crystal & space group & case & experiment & functional & atomic volume [Å³/atom] \\
\hline
RuRh$_{2}$ & P-3m1, trigonal & - & - & r2SCAN & 13.7 \\
Rh$_{2}$PtCu$_{2}$Al$_{3}$ & Cmm2, orthorhombic & - & - & PBEsol & 13.3 \\
Cr$_{2}$FeAl & Pmmm, orthorhombic & +2.4% (001) biaxial strain & - & r2SCAN & 12.9 \\
SnGeSi$_{6}$ & Pmm2, orthorhombic & P = 1 GPa & - & GFN1-xTB (tight binding) & 23.0 \\
Ru$_{3}$ZnGa$_{2}$ & P4/mmm, tetragonal & - & - & PET-OMat-S (machine-learned potential) & 13.9 \\
TiSnPtS6 & R3 & -2.4% biaxial strain in the (0001) plane & - & HSE06+D3(BJ) & 19.1 \\
β-W-type Nb$_{3}$In & - & +1% (110) biaxial strain & unstrained Nb3In (Pm-3n): volume 18.64 Å³/atom (diffraction) & MS-B86bl & 18.6 \\
Mg$_{6}$Se$_{5}$O & P31m, trigonal & - & - & PET-OMAD-S+D3(BJ) (machine-learned potential) & 22.2 \\
CaYPt$_{4}$Zn$_{2}$ & P-6m2, hexagonal & - & - & PET-OMat-S (machine-learned potential) & 19.3 \\
SrNiAgSi$_{2}$ & F222, orthorhombic & - & - & PBEsol & 17.7 \\
LiCrBr$_{4}$ & I-4, tetragonal & - & - & AM05 & 30.5 \\
La$_{4}$Mg$_{3}$Ga & R-3m, rhombohedral & +3% [1-100] uniaxial strain & - & MACE-MPA-0 (machine-learned potential) & 30.2 \\